DFT results

Formula  Space group  System  experimental value  Theory  Remark  Volume [Å³/atom]
TiAlO3  R-3  +1% biaxial strain in the (0001) plane  -  MACE-MPA-0 (machine-learned potential)  -  9.8
TaLaSrBaO6  Cm, No. 8  +1.5% strain applied along the [001] axis  -  DFT-HSE06  -  15.7
CoCs5SeO2  P4/mmm, No. 123  -  -  DFT-PBEsol  -  35.0
AgCu4NiSn2  Pmm2  -1% uniaxial strain along [010]  -  DFT-r2SCAN  -  14.6
Ni7PtCoFe3  Pmmm, No. 47  -0.5% (001) biaxial strain  -  MACE-MPA-0 (machine-learned potential)  -  11.6
FeNaO6I  P312, No. 149  pressure: 5 GPa  -  LDA+U  doubtful  11.4
rutile germania  P4_2/mnm, No. 136  -  volume 9.22 Å³/atom (diffraction)  rigid-ion Morse (force field)  -  9.4
La2OS2  P4/nmm, No. 129  -  -  MACE-MPA-0+D3(BJ) (machine-learned potential)  -  23.4